DFT results

TiGeSi [P2], at 8 GPa by DFT-r2SCAN -> average volume per atom 14.1 Å³ per atom
ordered Si0.5Ge0.5 [Pm], -3% uniaxial strain along [001] by MACE-MPA-0 (machine-learned potential) -> energy difference ΔE with respect to the unstrained lattice 7.336 meV atom⁻¹, uniaxial stress σ (positive in tension) -3.583 GPa
GaSb-I by DFT-PBE -> cell parameter a 6.215 angstrom, crystal density 5.298 g/cc, mean nearest-neighbour (NN) spacing 2.691 angstrom [experiment: a = 6.09 Å (single crystal, 300 K), density = 5.619 g/cm³ (sphalerite)]
Hf4TiC2N3 [R3m], +1.5% uniaxial strain along [0001] by DFT-r2SCAN -> cell parameter a 3.199 angstrom, unit-cell edge length c 39.52 angstrom, crystal density 11.77 g/cc, mean nearest-neighbour (NN) spacing 2.245 angstrom, distance from titanium to the closest atom in its first coordination shell 2.195 angstrom, distance from titanium to the furthest atom in its first coordination sphere 2.227 angstrom
ordered PtSn0.5Si0.5 [Pmn21] by PET-OMAD-S (machine-learned potential) (remark: without LO-TO splitting) -> top zone-centre optical mode 377 cm^-1
Ga3AlAs3Sb [Pmm2] by PET-OMAD-S (machine-learned potential) -> K0 58 GPa
TlGaSeTe [P-6m2], -1.5% uniaxial strain along [1-100] by DFT-HSE06 (remark: doubtful: the step to a band edge, which was taken from another method's bands, may not hold here) -> computed band gap 0.00 eV
Ag2LiScCl6 [Fm-3m], at 6 GPa by DFT-PBEsol -> mh* (harmonic average over directions) 1.157 m0
TaW7 [C2/m] by GFN1-xTB (tight binding) -> average volume per atom 16.7 Å³ per atom
MgZnSiO4 [Imma] by SevenNet-0 (machine-learned potential) -> K0 180 GPa
GeSe, freestanding sheet, +1% biaxial strain in its plane by PBE+D3 (remark: doubtful) -> IP 5.20 eV
cubic perovskite BaTiO3 by DFT-PBE -> average volume per atom 13.1 Å³ per atom [experiment: volume = 13.61 Å³/atom (diffraction)]
SnSSe [P2/m] by PBE+D3(BJ) -> average volume per atom 24.1 Å³ per atom
LiMn2O4 [Imma] by HSE03 (remark: not the ground state) -> maximum site-projected spin moment 3.132 μB
HfZr3N4 [C2/m], +2.4% uniaxial strain along [010] by DFT-PBEsol -> average volume per atom 11.8 Å³ per atom
GeSi2O6 [C2] by rigid-ion Morse (force field) -> average volume per atom 13.7 Å³ per atom